Simulation summary

crystal & symmetry & system & method & remark & result & expt. \\
\hline
NaCaAt$_{3}$ & P6$_{3}$/mmc & - & HSEsol & - & theoretical VBM–CBM gap 2.41 eV & - \\
intermetallic NbRe$_{4}$ & I4/mmm & - & MS-B86bl & - & V/N 15.2 A^3/atom & - \\
fluorite-type platinum dialuminide & - & - & SCAN+rVV10 & doubtful & mean density of states in a window of roughly ±0.4 eV centred on E$_{F}$ 0.323 states/eV per atom & - \\
potassium lithium titanium sulfide K$_{2}$Li$_{2}$TiS$_{4}$ & C222 & - & r2SCAN meta-GGA & doubtful & electron effective mass 1.86 mₑ & - \\
tantalum nickel germanide TaNiGe & P-62m & - & GGA-PBEsol & - & formation enthalpy -0.42 eV/atom & - \\
orthorhombic ZnGeN2 & Pna21 & +2.25% biaxial strain in the (001) plane, other dimensions held & B3PW91 & - & theoretical VBM–CBM gap 3.29 eV & unstrained ZnGeN2 (Pna21): band gap 3.2 eV \\
intermetallic Zr$_{2}$In & I4/mmm & - & r2SCAN meta-GGA & - & resistivity ρ at 300 K 38.1 μΩ·cm & - \\
HfTiSi$_{2}$S$_{8}$ & I-4m2 & - & r2SCAN meta-GGA & - & density 3.703 g/cm^3; mean NN distance 2.194 Å; length of lattice vector a 8.118 Å; c-axis lattice parameter 7.337 Å; average distance d$_{avg}$ from Hf to the 8 nearest atoms 2.634 Å; average distance d$_{avg}$ from Ti to the 8 nearest atoms 2.587 Å & - \\
Na$_{2}$K$_{2}$SSe & P4mm & - & HSE06 hybrid DFT & - & theoretical VBM–CBM gap 2.40 eV & - \\
rubidium tin phosphide RbSnP & R3m & - & GGA-PBEsol & - & V/N 30.4 A^3/atom & - \\
Pb2MgSnSe4 & P2/m & +2.25% uniaxial strain along [010] & HSE06 hybrid DFT & - & theoretical minimum direct energy gap 0.230 eV & - \\
Al$_{3}$Ga$_{2}$PAs$_{4}$ & Imm2 & - & DFT-LDA & - & theoretical VBM–CBM gap 1.29 eV & - \\
ZrWB4 & Immm & - & r2SCAN meta-GGA & - & θ$_{D}$ from the mean sound velocity 743.4 K & - \\
KTlH$_{2}$F$_{4}$ & I422 & - & vdW-DF2 & without LO-TO splitting & top zone-centre optical mode 1329 cm⁻¹ & - \\
karelianite (vanadium(III) oxide) & - & +2.4% uniaxial strain parallel to [0001] & HSE06 hybrid DFT & - & V/N 10.2 A^3/atom & unstrained V2O3 (R-3c): volume 9.86 Å³/atom (diffraction) \\
intermetallic PdAlSn & F-43m & - & HSE06 hybrid DFT & - & lowest ω$_{opt}$(Γ) (< 0 if imaginary) 173.5 cm⁻¹ & - \\
silver iridium sulfide AgIrS$_{2}$ & P-3m1 & - & r2SCAN meta-GGA & without LO-TO splitting & top zone-centre optical mode 332 cm⁻¹ & - \\
Heusler MnCo2Si & Fm-3m & +1% biaxial strain in the (001) plane & r2SCAN meta-GGA & - & lowest ω$_{opt}$(Γ) (< 0 if imaginary) 264.5 cm⁻¹ & - \\
intermetallic LaRuIrGa$_{2}$ & I-4m2 & - & GGA-PBEsol & - & formation enthalpy -0.57 eV/atom & - \\
Te$_{4}$As$_{3}$PI$_{4}$ & P3m1 & - & rVV10 & - & formation enthalpy -0.26 eV/atom & - \\
Ni3Sn4 & C2/m & at 15 GPa & r2SCAN meta-GGA & without LO-TO splitting & top zone-centre optical mode 294 cm⁻¹ & - \\
Ge$_{6}$SSe$_{3}$Te$_{2}$ & Pmm2 & - & GGA-PBEsol & - & V/N 23.0 A^3/atom & - \\
potassium lead tin antimonide K$_{2}$PbSnSb$_{2}$ & P3m1 & - & GGA-PBEsol & - & elastic tensor component C$_{33}$ 28.16 GPa; elastic tensor component C$_{44}$ 13.04 GPa; Poisson's ratio ν$_{H}$ in the Hill approximation 0.260; speed of sound (longitudinal, polycrystalline) 2.797 km/s; isotropic aggregate V$_{S}$ 1.593 km/s; θ$_{D}$ from the mean sound velocity 158.9 K & - \\
intermetallic PdNi$_{2}$Ga & P4/mmm & (110) plane strained biaxially by -0.8% & r2SCAN meta-GGA & - & strain perpendicular to the (110) plane 0.683 % & - \\
nickel diantimonide & Fm-3m & - & optB88-vdW & - & elastic tensor component C$_{44}$ 6.31 GPa; Poisson's ratio ν$_{H}$ in the Hill approximation 0.407; speed of sound (longitudinal, polycrystalline) 3.748 km/s; isotropic aggregate V$_{S}$ 1.483 km/s; θ$_{D}$ from the mean sound velocity 178.1 K & - \\
ScInS2 & R-3m & - & GGA-PBEsol & - & formation enthalpy -1.34 eV/atom & - \\
AgCuScAlS$_{4}$ & I-4 & - & GGA-PBEsol & - & electron effective mass 1.41 mₑ & - \\
indium aluminum phosphide In$_{3}$Al$_{2}$P$_{5}$ & Imm2 & - & GGA-PBEsol & - & V/N 23.2 A^3/atom & - \\
Sc$_{2}$GeTe & P6$_{3}$/mmc & - & r2SCAN meta-GGA & - & V/N 23.4 A^3/atom & - \\
lead mercury telluride Pb$_{3}$HgTe$_{4}$ & R3m & with the lattice vectors of Cd$_{3}$HgTe$_{4}$ & DFT-LDA & doubtful & mean density of states in a window of roughly ±0.2 eV centred on E$_{F}$ 0.291 states/eV per atom & - \\
BaSr3Mg2Sb3As & Cm & - & r2SCAN meta-GGA & - & electron effective mass 0.36 mₑ & - \\
Ca$_{8}$N$_{2}$Sb$_{2}$TeSe & Amm2 & - & HSE06 hybrid DFT & - & density 3.721 g/cm^3; mean NN distance 2.629 Å; length of lattice vector a 6.730 Å; cell parameter along the b axis 6.718 Å; c-axis lattice parameter 15.77 Å; average Sb-site bond length (9 nearest neighbors) 3.303 Å & - \\